Computed values

perovskite HoVO3
functional: r²SCAN+rVV10
electron density-of-states effective mass: 3.50 m_e
DOS effective mass md* for holes: 7.95 m_e
minimum CB to CB+1 separation ΔE_min around the CBM: 0.00 eV
electron effective mass in the lightest direction: 1.85 m_e
heaviest principal electron mass: 2.26 m_e
energy separation between the CBM and the opposite-spin conduction band edge: 0.93 eV

SnGeS2 (No. 26)
functional: r²SCAN, without spin-orbit coupling, at 300 K
electron density-of-states effective mass: 1.02 m_e
DOS effective mass md* for holes: 0.63 m_e

Ca3TeO6 (No. 148)
functional: r²SCAN+rVV10
electron density-of-states effective mass: 0.60 m_e
DOS effective mass md* for holes: 8.93 m_e
minimum CB to CB+1 separation ΔE_min around the CBM: 0.84 eV
electron effective mass in the lightest direction: 0.54 m_e
heaviest principal electron mass: 0.81 m_e
energy separation between the CBM and the opposite-spin conduction band edge: 0.00 eV

silver indium gallium oxide (Ag2InGaO4) (No. 164)
functional: DFT (r2SCAN)
electron density-of-states effective mass: 0.33 m_e
DOS effective mass md* for holes: 9.86 m_e
minimum CB to CB+1 separation ΔE_min around the CBM: 1.53 eV
electron effective mass in the lightest direction: 0.26 m_e
heaviest principal electron mass: 0.39 m_e
energy separation between the CBM and the opposite-spin conduction band edge: 0.00 eV

In2TeS2 (I41md)
functional: r²SCAN+rVV10, without spin-orbit coupling, at 300 K
electron density-of-states effective mass: 0.24 m_e
DOS effective mass md* for holes: 8.90 m_e

sodium terbium selenide (NaTbSe2) (No. 141)
functional: DFT (r2SCAN)
electron density-of-states effective mass: 0.47 m_e
DOS effective mass md* for holes: 0.87 m_e
minimum CB to CB+1 separation ΔE_min around the CBM: 0.83 eV
electron effective mass in the lightest direction: 0.27 m_e
heaviest principal electron mass: 1.53 m_e
energy separation between the CBM and the opposite-spin conduction band edge: 0.00 eV

BiCdS2Cl (Pnma)
functional: r²SCAN+rVV10
electron density-of-states effective mass: 0.76 m_e
DOS effective mass md* for holes: 3.18 m_e
minimum CB to CB+1 separation ΔE_min around the CBM: 0.00 eV
electron effective mass in the lightest direction: 0.21 m_e
heaviest principal electron mass: 3.12 m_e
energy separation between the CBM and the opposite-spin conduction band edge: 0.00 eV

Li2CdGeS4 (No. 31)
functional: a calculation of effective masses (r²SCAN on HSE06+D3's structure, without spin-orbit coupling)
electron density-of-states effective mass: 0.31 m_e
DOS effective mass md* for holes: 1.90 m_e
mean hole effective mass mh*: 1.54 m_e
minimum CB to CB+1 separation ΔE_min around the CBM: 0.36 eV
electron effective mass in the lightest direction: 0.21 m_e
heaviest principal electron mass: 0.39 m_e

beta-Al2TiO5 (Cmcm)
functional: r²SCAN+rVV10
electron density-of-states effective mass: 2.90 m_e
DOS effective mass md* for holes: 1.30 m_e
minimum CB to CB+1 separation ΔE_min around the CBM: 0.00 eV
electron effective mass in the lightest direction: 1.81 m_e
heaviest principal electron mass: 4.21 m_e
energy separation between the CBM and the opposite-spin conduction band edge: 0.00 eV

Ba3SiO5 (No. 140)
functional: DFT (r2SCAN)
electron density-of-states effective mass: 3.16 m_e
DOS effective mass md* for holes: 6.64 m_e
minimum CB to CB+1 separation ΔE_min around the CBM: 0.64 eV
electron effective mass in the lightest direction: 0.76 m_e
heaviest principal electron mass: 5.96 m_e
energy separation between the CBM and the opposite-spin conduction band edge: 0.00 eV

HfSiO4 (No. 141)
functional: r²SCAN+rVV10
electron density-of-states effective mass: 10.38 m_e
DOS effective mass md* for holes: 3.33 m_e
minimum CB to CB+1 separation ΔE_min around the CBM: 0.00 eV
electron effective mass in the lightest direction: 1.61 m_e
heaviest principal electron mass: 18.28 m_e
energy separation between the CBM and the opposite-spin conduction band edge: 0.00 eV

CaSn(BO3)2 (R-3)
functional: DFT (r2SCAN)
electron density-of-states effective mass: 0.74 m_e
DOS effective mass md* for holes: 9.81 m_e
minimum CB to CB+1 separation ΔE_min around the CBM: 2.70 eV
electron effective mass in the lightest direction: 0.59 m_e
heaviest principal electron mass: 1.30 m_e
energy separation between the CBM and the opposite-spin conduction band edge: 0.00 eV

Co7SnB16O32 (No. 5)
functional: r²SCAN+U, without spin-orbit coupling, at 300 K
electron density-of-states effective mass: 13.11 m_e
DOS effective mass md* for holes: 8.95 m_e

MgAl2GeN4 (No. 121)
functional: a calculation of effective masses (r²SCAN on HSE06's structure, without spin-orbit coupling)
electron density-of-states effective mass: 0.39 m_e
DOS effective mass md* for holes: 6.51 m_e
mean hole effective mass mh*: 2.03 m_e
minimum CB to CB+1 separation ΔE_min around the CBM: 0.07 eV
electron effective mass in the lightest direction: 0.30 m_e
heaviest principal electron mass: 0.59 m_e

cubic SrTiO3 (No. 221)
functional: r²SCAN+rVV10
electron density-of-states effective mass: 2.12 m_e
DOS effective mass md* for holes: 5.02 m_e
minimum CB to CB+1 separation ΔE_min around the CBM: 0.00 eV
electron effective mass in the lightest direction: 0.72 m_e
heaviest principal electron mass: 0.74 m_e
energy separation between the CBM and the opposite-spin conduction band edge: 0.00 eV
expt.: electron mass = 1.5 mₑ (a cyclotron mass, at a low temperature, by quantum oscillations, on electron-doped single crystals)

scandium gallium oxide (ScGaO3) (No. 12)
functional: r²SCAN+rVV10
electron density-of-states effective mass: 0.47 m_e
DOS effective mass md* for holes: 5.44 m_e
minimum CB to CB+1 separation ΔE_min around the CBM: 0.49 eV
electron effective mass in the lightest direction: 0.42 m_e
heaviest principal electron mass: 0.59 m_e
energy separation between the CBM and the opposite-spin conduction band edge: 0.00 eV

Ag2MgSiS4 (No. 7)
functional: DFT (r2SCAN)
electron density-of-states effective mass: 0.26 m_e
DOS effective mass md* for holes: 1.61 m_e
minimum CB to CB+1 separation ΔE_min around the CBM: 0.97 eV
electron effective mass in the lightest direction: 0.25 m_e
heaviest principal electron mass: 0.29 m_e
energy separation between the CBM and the opposite-spin conduction band edge: 0.00 eV

terbium silver telluride (TbAgTe2) (No. 113)
functional: DFT (r2SCAN)
electron density-of-states effective mass: 0.68 m_e
DOS effective mass md* for holes: 0.46 m_e
minimum CB to CB+1 separation ΔE_min around the CBM: 0.12 eV
electron effective mass in the lightest direction: 0.45 m_e
heaviest principal electron mass: 0.56 m_e
energy separation between the CBM and the opposite-spin conduction band edge: 0.00 eV

Cu2CdSiSe2S2 (C2)
functional: DFT (r2SCAN)
electron density-of-states effective mass: 0.17 m_e
DOS effective mass md* for holes: 1.67 m_e
minimum CB to CB+1 separation ΔE_min around the CBM: 0.92 eV
electron effective mass in the lightest direction: 0.17 m_e
heaviest principal electron mass: 0.19 m_e
energy separation between the CBM and the opposite-spin conduction band edge: 0.00 eV

zinc-blende ZnS
functional: DFT (r2SCAN)
electron density-of-states effective mass: 0.20 m_e
DOS effective mass md* for holes: 2.22 m_e
minimum CB to CB+1 separation ΔE_min around the CBM: 4.00 eV
electron effective mass in the lightest direction: 0.20 m_e
heaviest principal electron mass: 0.20 m_e
energy separation between the CBM and the opposite-spin conduction band edge: 0.00 eV
expt.: electron mass = 0.3 m_e (zincblende, 298 K)

InGaAsP (R3m)
functional: r²SCAN+rVV10
electron density-of-states effective mass: 0.07 m_e
DOS effective mass md* for holes: 0.90 m_e
minimum CB to CB+1 separation ΔE_min around the CBM: 1.23 eV
electron effective mass in the lightest direction: 0.06 m_e
heaviest principal electron mass: 0.12 m_e
energy separation between the CBM and the opposite-spin conduction band edge: 0.00 eV

β-NaGaO2
functional: r²SCAN+rVV10
electron density-of-states effective mass: 0.37 m_e
DOS effective mass md* for holes: 3.86 m_e
minimum CB to CB+1 separation ΔE_min around the CBM: 3.40 eV
electron effective mass in the lightest direction: 0.36 m_e
heaviest principal electron mass: 0.39 m_e
energy separation between the CBM and the opposite-spin conduction band edge: 0.00 eV

Ga3SiCN3 (No. 31)
functional: DFT (r2SCAN)
electron density-of-states effective mass: 0.27 m_e
DOS effective mass md* for holes: 1.81 m_e
minimum CB to CB+1 separation ΔE_min around the CBM: 1.59 eV
electron effective mass in the lightest direction: 0.27 m_e
heaviest principal electron mass: 0.30 m_e
energy separation between the CBM and the opposite-spin conduction band edge: 0.00 eV

InSiS3 (No. 162)
functional: DFT (r2SCAN)
electron density-of-states effective mass: 0.26 m_e
DOS effective mass md* for holes: 5.24 m_e
minimum CB to CB+1 separation ΔE_min around the CBM: 0.80 eV
electron effective mass in the lightest direction: 0.24 m_e
heaviest principal electron mass: 0.31 m_e
energy separation between the CBM and the opposite-spin conduction band edge: 0.00 eV

Cu2ZnGeSe2S2 (Pmn21)
functional: a calculation of effective masses (r²SCAN on HSE06+D3's structure, without spin-orbit coupling)
electron density-of-states effective mass: 0.16 m_e
DOS effective mass md* for holes: 0.88 m_e
mean hole effective mass mh*: 0.68 m_e
minimum CB to CB+1 separation ΔE_min around the CBM: 0.36 eV
electron effective mass in the lightest direction: 0.14 m_e
heaviest principal electron mass: 0.20 m_e

Y3BiS6 (P21/m)
functional: r²SCAN+rVV10, without spin-orbit coupling, at 300 K
electron density-of-states effective mass: 0.92 m_e
DOS effective mass md* for holes: 2.94 m_e

cesium zinc tin phosphide (Cs2Zn3SnP4) (No. 8)
functional: r²SCAN+rVV10
electron density-of-states effective mass: 0.30 m_e
DOS effective mass md* for holes: 0.78 m_e
minimum CB to CB+1 separation ΔE_min around the CBM: 0.92 eV
electron effective mass in the lightest direction: 0.11 m_e
heaviest principal electron mass: 3.11 m_e
energy separation between the CBM and the opposite-spin conduction band edge: 0.00 eV

InPS4 (No. 82)
functional: r²SCAN+rVV10, without spin-orbit coupling, at 300 K
electron density-of-states effective mass: 0.93 m_e
DOS effective mass md* for holes: 1.55 m_e

GeSiS4 (No. 14)
functional: DFT (r2SCAN)
electron density-of-states effective mass: 1.14 m_e
DOS effective mass md* for holes: 5.13 m_e
minimum CB to CB+1 separation ΔE_min around the CBM: 0.00 eV
electron effective mass in the lightest direction: 0.26 m_e
heaviest principal electron mass: 5.00 m_e
energy separation between the CBM and the opposite-spin conduction band edge: 0.00 eV

potassium neodymium silver sulfide (KNd2AgS4) (No. 63)
functional: r²SCAN+rVV10, without spin-orbit coupling, at 300 K
electron density-of-states effective mass: 1.38 m_e
DOS effective mass md* for holes: 1.14 m_e

In2Si2O7 (No. 12)
functional: r²SCAN+rVV10
electron density-of-states effective mass: 0.38 m_e
DOS effective mass md* for holes: 12.96 m_e
minimum CB to CB+1 separation ΔE_min around the CBM: 3.45 eV
electron effective mass in the lightest direction: 0.37 m_e
heaviest principal electron mass: 0.43 m_e
energy separation between the CBM and the opposite-spin conduction band edge: 0.00 eV

LaPrCr2O6 (Pmc21)
functional: r²SCAN+rVV10
electron density-of-states effective mass: 2.98 m_e
DOS effective mass md* for holes: 9.01 m_e
minimum CB to CB+1 separation ΔE_min around the CBM: 0.00 eV
electron effective mass in the lightest direction: 0.70 m_e
heaviest principal electron mass: 1.40 m_e
energy separation between the CBM and the opposite-spin conduction band edge: 0.00 eV